First-principles data

WC run on zircon-type LuPO4 in I41/amd (remark: doubtful: it includes the strain energy of another functional's geometry) finished: formation enthalpy = -3.03 eV atom⁻¹; vs measured: formation enthalpy -1956 kJ/mol (powder, 298.15 K, oxide-melt solution calorimetry)
GGA-PBEsol run on blue gold (AuIn2) finished: a-axis length = 6.544 Å, ρ = 10.11 g/cm^3, mean nearest-neighbour (NN) spacing = 2.834 Å; vs measured: a = 6.515 Å (fluorite type), density 10.3 g/cm³
GW (G0W0@PBE) run on 2H-CSi in P6_3mc finished: theoretical band gap = 3.13 eV; vs measured: band gap 3.3 eV (2H, 298 K, indirect, approximate)
GGA-PBEsol run on Mo3Ti in P2/m finished: bulk modulus = 235 GPa
MEAM (force field) run on wurtzite AlN, +3% [11-20] uniaxial strain finished: energy difference ΔE with respect to the unstrained lattice = 3.193 meV/atom, uniaxial stress (tension positive) = 2.713 GPa
GGA-PBEsol run on zincblende SZn in F-43m, -3% [001] uniaxial strain finished: hole effective mass mh* harmonically averaged over directions = 0.374 mₑ, energy difference ΔE with respect to the unstrained lattice = 3.143 meV/atom, uniaxial stress (tension positive) = -1.627 GPa; vs measured: unstrained SZn (zincblende, F-43m): hole mass 0.59 m_e (300 K)
r2SCAN meta-GGA run on B2Lu in P6/mmm, in the unit cell of MgB2 finished: density of states N(E) averaged over approximately EF ± 0.2 eV = 0.256 states/eV per atom, mean carrier speed at the Fermi energy = 7.484 10⁵ m/s, Drude ħω_p (rms average over x, y and z) = 6.390 eV, basal-plane Drude plasma energy ħω_p = 6.604 eV, ħω_p,c = 5.939 eV, ρ × λ (directional average) = 9.386 10⁻¹⁶ Ω m²
GGA-PBEsol run on LiNZn in F-43m (remark: doubtful) finished: ε(0) = 16.1